First-principles data

## hexagonal Hf₄InN₃ in P6₃/mmc, #194
r²SCAN results
unit-cell parameter a: 3.210 Å
c: 25.34 Å

## monoclinic La₃Pt₂Si₄ in C2/m, #12
r²SCAN results
unit-cell parameter a: 11.47 Å
lattice constant b: 4.177 Å
c: 8.464 Å

## tetragonal MgAg₂TiS₄ in I4̄, #82, As incorporated on the S sublattice, substituted fraction x = 1/16
HSE results
unit-cell parameter a: 5.782 Å
c: 11.07 Å
mean dopant–neighbour distance over the 4 closest atoms: 2.559 Å
relative variation of the volume per atom: 0.858 %

## rhombohedral KBe₂BO₃F₂ in R32, #155
r²SCAN results
unit-cell parameter a: 4.430 Å
c: 18.42 Å
experiment: a = 4.427, c = 18.744 Å

## trigonal ordered In₀.₅Al₀.₅P₀.₅Sb₀.₅ in P3m1, #156, Bi incorporated on the Sb sublattice, doped with 5.56% bismuth
r²SCAN results
unit-cell parameter a: 4.221 Å
c: 7.084 Å
mean dopant–neighbour distance over the 4 closest atoms: 2.761 Å
relative variation of the volume per atom: 0.234 %

## hexagonal dicobalt arsenide in P6̄2m, #189, P incorporated on the As sublattice (site 1 of 2), substituted fraction x = 1/9
GGA-PBEsol results
unit-cell parameter a: 5.890 Å
c: 3.438 Å
mean dopant–neighbour distance over the 9 closest atoms: 2.245 Å
relative variation of the volume per atom: -1.387 %

## hexagonal YMnC₂ in P6₃/mmc, #194, P incorporated on the C sublattice, substituted fraction x = 1/16
GGA-PBEsol results
unit-cell parameter a: 3.381 Å
c: 9.505 Å
average distance from the impurity site to its closest neighbour: 1.757 Å
relative variation of the volume per atom: 2.595 %

## tetragonal CaSnN₂ in I4̄2d, #122
r²SCAN results
unit-cell parameter a: 5.647 Å
c: 7.919 Å

## La2RhCo3As4 in C222, Bi substituting for As (site 1 of 3), 1 in 12
r²SCAN results
unit-cell parameter a: 6.072 Å
lattice constant b: 6.069 Å
c: 9.527 Å
mean dopant–neighbour distance over the 4 closest atoms: 2.538 Å
relative variation of the volume per atom: 2.376 %

## tetragonal bismuth niobate in I4₁/a, #88
HSE results
unit-cell parameter a: 5.312 Å
c: 11.36 Å
density: 7.583 g/cm^3
mean nearest-neighbour distance: 1.955 Å
minimum atomic pair distance r_min: 1.860 Å
experiment: BiNbO4 (phase not stated): density 7.297 g/cm³ (from XRD lattice parameters)

## Mg3Ga2Si3N8 in P-4, Al substituting for Ga (site 1 of 2), 1 in 4
r²SCAN results
unit-cell parameter a: 4.506 Å
c: 8.452 Å
mean dopant–neighbour distance over the 4 closest atoms: 1.885 Å
relative variation of the volume per atom: -0.561 %

## trirutile zinc tantalate, Sc incorporated on the Ta sublattice, substituted fraction x = 1/8
r²SCAN results
unit-cell parameter a: 4.752 Å
c: 9.258 Å
mean dopant–neighbour distance over the 6 closest atoms: 2.094 Å
relative variation of the volume per atom: 0.776 %

## infinite-layer SrCuO2 in P4/mmm, Re substituting for Sr, 1 in 8
r²SCAN results
unit-cell parameter a: 3.928 Å
c: 3.322 Å
mean dopant–neighbour distance over the 8 closest atoms: 2.164 Å
relative variation of the volume per atom: -2.581 %

## chalcopyrite CdSiAs2 in I-42d, Ir substituting for Si, 1 in 8
GGA-PBEsol results
unit-cell parameter a: 5.896 Å
c: 10.96 Å
mean dopant–neighbour distance over the 4 closest atoms: 2.353 Å
relative variation of the volume per atom: 0.295 %

## hexagonal Mn₃Sn in P6₃/mmc, #194
GGA-PBEsol results
unit-cell parameter a: 5.365 Å
c: 4.249 Å

## NaBeP in P63/mmc
r²SCAN results
unit-cell parameter a: 3.678 Å
c: 8.736 Å

## tetragonal Ta₈Co in I4/mmm, #139
r²SCAN results
unit-cell parameter a: 9.633 Å
c: 3.321 Å
density: 16.24 g/cm^3
mean nearest-neighbour distance: 2.775 Å
minimum atomic pair distance r_min: 2.756 Å

## monoclinic Ba₅Mg in C2/m, #12
r²SCAN results
unit-cell parameter a: 15.36 Å
lattice constant b: 4.493 Å
c: 10.96 Å
density: 3.399 g/cm^3
mean nearest-neighbour distance: 3.857 Å
angle β between the conventional lattice vectors a and c: 113.3 degrees

## tetragonal ScFeAl₅ in P4/mmm, #123, Mo incorporated on the Fe sublattice, substituted fraction x = 1/4
r²SCAN results
unit-cell parameter a: 4.172 Å
c: 6.645 Å
mean dopant–neighbour distance over the 8 closest atoms: 2.534 Å
relative variation of the volume per atom: 2.918 %

## permingeatite (Cu₃SbSe₄), Ti incorporated on the Sb sublattice, substituted fraction x = 1/4
r²SCAN results
unit-cell parameter a: 5.632 Å
c: 11.23 Å
mean dopant–neighbour distance over the 4 closest atoms: 2.432 Å
relative variation of the volume per atom: -1.624 %

## orthorhombic ZrMnP in Pnma, #62
GGA-PBEsol results
unit-cell parameter a: 6.368 Å
lattice constant b: 3.601 Å
c: 7.398 Å
density: 6.937 g/cm^3
mean nearest-neighbour distance: 2.443 Å
minimum atomic pair distance r_min: 2.341 Å
experiment: a = 6.417, b = 3.652, c = 7.506 Å (orthorhombic TiNiSi-type, single crystal, 293 K, Pnma setting, single-crystal X-ray diffraction, on the paper's own axes)

## monoclinic Ca₆SeTe₅ in C2/m, #12
HSE results
unit-cell parameter a: 7.730 Å
lattice constant b: 13.38 Å
c: 7.724 Å
density: 4.222 g/cm^3
mean nearest-neighbour distance: 3.097 Å
angle β between the conventional lattice vectors a and c: 109.5 degrees

## LaCuS2 in P21/c, Se substituting for S (3-fold site), 1 in 16
r²SCAN results
unit-cell parameter a: 6.609 Å
lattice constant b: 7.336 Å
c: 6.958 Å
mean dopant–neighbour distance over the 3 closest atoms: 2.543 Å
relative variation of the volume per atom: 0.679 %

## monoclinic VMo₂ in C2/m, #12
r²SCAN results
unit-cell parameter a: 9.274 Å
lattice constant b: 4.363 Å
c: 5.343 Å
density: 9.093 g/cm^3
mean nearest-neighbour distance: 2.649 Å
angle β between the conventional lattice vectors a and c: 124.9 degrees